Simulation summary

formula	space group	case	theory	result	experiment
V2CSn MAX phase	-	-	r²SCAN	calculated density 7.163 g/cm3; mean nearest-neighbour distance 2.251 Å; unit-cell edge length a 3.114 Å; unit-cell edge length c 12.84 Å; avg. NN distance at the Sn site (6 neighbors) 2.871 Å	a = 2.979, c = 13.444 Å
TiHfV2N4	P3m1	-	r²SCAN	calculated density 7.040 g/cm3; mean nearest-neighbour distance 1.990 Å; unit-cell edge length a 3.516 Å; unit-cell edge length c 8.466 Å; avg. NN distance at the Hf site (5 neighbors) 2.097 Å	-
Sr2Al2O5	C2/m	-	r²SCAN	calculated density 4.476 g/cm3; mean nearest-neighbour distance 1.942 Å; unit-cell edge length a 10.38 Å; unit-cell edge length b 3.808 Å; unit-cell edge length c 5.986 Å; β angle of the conventional unit cell 104.2 degrees	-
MgGeSb2O8	C2/m	-	r²SCAN	calculated density 5.221 g/cm3; mean nearest-neighbour distance 1.878 Å; unit-cell edge length a 8.578 Å; unit-cell edge length b 5.535 Å; unit-cell edge length c 6.281 Å; β angle of the conventional unit cell 92.05 degrees	-
B2 rhodium aluminide	Pm-3m	uniaxially strained by +2% along [110]	r²SCAN	calculated density 8.089 g/cm3; mean nearest-neighbour distance 2.566 Å; shortest Rh–neighbor distance in the first coordination shell 2.566 Å; first-shell Rh bond distance (max.) 2.609 Å; mean ε_trans -0.502 %	unstrained RhAl (Pm-3m): density = 8.1 g/cm³ (X-ray)
PdPtAgAl	I4/mmm	-	r²SCAN	calculated density 11.97 g/cm3; mean nearest-neighbour distance 2.644 Å; unit-cell edge length a 4.096 Å; unit-cell edge length c 14.43 Å; avg. NN distance at the Al site (12 neighbors) 2.682 Å	-
Cs2CaICl3	Immm	-	r²SCAN	calculated density 3.095 g/cm3; mean nearest-neighbour distance 2.960 Å; unit-cell edge length a 5.424 Å; unit-cell edge length b 6.073 Å; unit-cell edge length c 17.56 Å; mean I NN distance 3.037 Å	-
SbAsO4	I41/a	-	HSE06	calculated density 5.968 g/cm3; mean nearest-neighbour distance 1.808 Å; unit-cell edge length a 5.025 Å; avg. NN distance at the Sb site (8 neighbors) 2.411 Å	-
Ag2HfBr6	P-31m	-	HSE06+D3	calculated density 5.334 g/cm3; mean nearest-neighbour distance 2.677 Å; unit-cell edge length a 6.986 Å; unit-cell edge length c 6.435 Å; mean interatomic distance between bromine and its 3 nearest neighbouring atoms 2.800 Å	-
Sc3RhAl3Si2	P-62m	-	r²SCAN	calculated density 4.079 g/cm3; mean nearest-neighbour distance 2.629 Å; unit-cell edge length a 6.591 Å; unit-cell edge length c 4.057 Å; avg. NN distance at the Rh site (9 neighbors) 2.635 Å	-
Sn4CdS3Se2	I4mm	-	r²SCAN	calculated density 5.469 g/cm3; mean nearest-neighbour distance 2.705 Å; unit-cell edge length a 4.142 Å; unit-cell edge length c 29.78 Å; avg. NN distance at the Sn site (6 neighbors) 2.972 Å	-
ReTiMoS6	P3m1	-	r2SCAN+D3(BJ)	calculated density 5.344 g/cm3; mean nearest-neighbour distance 2.401 Å; unit-cell edge length a 3.246 Å; unit-cell edge length c 17.79 Å; avg. NN distance at the Re site (6 neighbors) 2.382 Å	-